Calculated properties

[r²SCAN+U] Ag3VO4 (P-43n): atomic volume = 14.2 Å^3/atom; vs expt.: Ag3VO4 (C2/c): volume = 14.58 Å³/atom (100 K, diffraction)
[r2SCAN meta-GGA] In4AlN5 (P21): bulk elastic modulus = 153 GPa
[r²SCAN+U] CaFeVSb2(PO4)6 (R3) (remark: the magnetic order is undecided): net magnetic moment μ = 0.09 μB/atom
[r2SCAN meta-GGA] PtCu3 intermetallic (I4_132): density = 12.68 g/cm³, energy relative to competing phases = 81 meV per atom, cohesion energy = 4.42 eV/atom, DOS(E_F) = 0.39 per eV per atom